SrPbTe2 (space group P4/mmm)
functional: HSE06
theoretical minimum vertical gap between the valence and conduction bands: 1.54 eV
theoretical band gap including spin-orbit coupling: 0.52 eV
theoretical minimum direct band gap with spin-orbit coupling: 0.52 eV

RbTlCaF4 (space group I4mm)
functional: HSE06
theoretical minimum vertical gap between the valence and conduction bands: 5.48 eV
theoretical band gap including spin-orbit coupling: 5.24 eV
theoretical minimum direct band gap with spin-orbit coupling: 5.24 eV

Nd2TeS2 (space group P-3m1)
functional: HSE06
remark: 4f levels left out
theoretical minimum vertical gap between the valence and conduction bands: 2.75 eV
theoretical band gap including spin-orbit coupling: 2.28 eV
theoretical minimum direct band gap with spin-orbit coupling: 2.64 eV

C13H8Cl2O (space group C2/c)
functional: r²SCAN+rVV10
theoretical minimum vertical gap between the valence and conduction bands: 2.93 eV

NaLi3TiSe4 (space group P-43m)
functional: HSE06
theoretical minimum vertical gap between the valence and conduction bands: 3.40 eV
theoretical band gap including spin-orbit coupling: 3.14 eV

Ge4Te9 (space group Pca21)
functional: HSE06
theoretical minimum vertical gap between the valence and conduction bands: 1.12 eV
theoretical band gap including spin-orbit coupling: 1.00 eV
theoretical minimum direct band gap with spin-orbit coupling: 1.00 eV

CuGaMo2O8 (space group C2/c)
functional: HSE06
theoretical minimum vertical gap between the valence and conduction bands: 1.45 eV
theoretical band gap including spin-orbit coupling: 1.21 eV

K2Cu2TeO6 (space group C2/m)
functional: HSE06
theoretical minimum vertical gap between the valence and conduction bands: 3.91 eV
theoretical band gap including spin-orbit coupling: 3.86 eV

Ba2TaN3 (space group C2/c)
functional: HSE06
theoretical minimum vertical gap between the valence and conduction bands: 3.01 eV
theoretical band gap including spin-orbit coupling: 2.99 eV
theoretical minimum direct band gap with spin-orbit coupling: 3.00 eV

NiTiTaO6 (space group P42nm)
functional: HSE06
theoretical minimum vertical gap between the valence and conduction bands: 2.18 eV
theoretical band gap including spin-orbit coupling: 2.10 eV

Cu2InVS4 (space group Ama2)
functional: HSE06
theoretical minimum vertical gap between the valence and conduction bands: 2.15 eV
theoretical band gap including spin-orbit coupling: 2.06 eV

CmTeI (space group Pmmn)
functional: HSE06
theoretical minimum vertical gap between the valence and conduction bands: 2.28 eV
theoretical band gap including spin-orbit coupling: 2.00 eV

TiNbF6 (space group I4/mmm)
functional: HSE06
theoretical minimum vertical gap between the valence and conduction bands: 2.14 eV

CaYAgTe3 (space group Cmcm)
functional: HSE06
theoretical minimum vertical gap between the valence and conduction bands: 1.61 eV
theoretical band gap including spin-orbit coupling: 1.10 eV
theoretical minimum direct band gap with spin-orbit coupling: 1.37 eV

C8H6O6Pb (space group P-1)
functional: HSE06
theoretical minimum vertical gap between the valence and conduction bands: 3.79 eV
theoretical band gap including spin-orbit coupling: 3.73 eV
theoretical minimum direct band gap with spin-orbit coupling: 3.77 eV

Rb4BeH6 (space group Cm)
functional: HSE06
theoretical minimum vertical gap between the valence and conduction bands: 4.33 eV
theoretical band gap including spin-orbit coupling: 4.19 eV

Rb3LaEr2Te6 (space group C2/m)
functional: HSE06
remark: 4f levels left out
theoretical minimum vertical gap between the valence and conduction bands: 2.63 eV

RbLiNpCl6 (space group P-31c)
functional: HSE06
theoretical minimum vertical gap between the valence and conduction bands: 3.73 eV

C11H18CdO10 (space group P-1)
functional: r²SCAN+rVV10
theoretical minimum vertical gap between the valence and conduction bands: 4.11 eV

Ta2O5 (space group C2)
functional: GW (G0W0 from r²SCAN)
theoretical minimum vertical gap between the valence and conduction bands: 4.50 eV
Z_VBM: 0.76
Z(CBM): 0.80
theoretical band gap including spin-orbit coupling: 4.01 eV
theoretical minimum direct band gap with spin-orbit coupling: 4.47 eV
lab value: Ta2O5 (Amm2): band gap = 4.0 eV (powder, diffuse reflectance); Ta2O5 (phase not stated): band gap = 4.0 eV (approximate)

Ra3Mn2O8 (space group R-3m)
functional: HSE06
theoretical minimum vertical gap between the valence and conduction bands: 3.54 eV
theoretical band gap including spin-orbit coupling: 3.49 eV

Ca5Ga2As6 (space group Pbam)
functional: HSE06
theoretical minimum vertical gap between the valence and conduction bands: 0.70 eV
theoretical band gap including spin-orbit coupling: 0.69 eV

K2VS3 (space group P-1)
functional: HSE06
theoretical minimum vertical gap between the valence and conduction bands: 2.17 eV
theoretical band gap including spin-orbit coupling: 2.05 eV

C13H14N6O2 (space group P-1)
functional: HSE06
theoretical minimum vertical gap between the valence and conduction bands: 4.08 eV
theoretical band gap including spin-orbit coupling: 3.97 eV